LiAuCl2 (space group R-3m), P = 9 GPa by r2SCAN meta-GGA -> volume 16.4 Å3/atom
CsRbCl2 (space group R-3m) by PET-MAD-S 1.6 (machine-learned potential) -> volume 39.3 Å3/atom
SnPtS3Se (space group P3m1) by r2SCAN+rVV10 -> volume 21.9 Å3/atom
MgS (space group P63mc) by r2SCAN meta-GGA -> volume 22.6 Å3/atom; vs experimental value: MgS (Fm-3m): volume 17.61 Å³/atom (diffraction)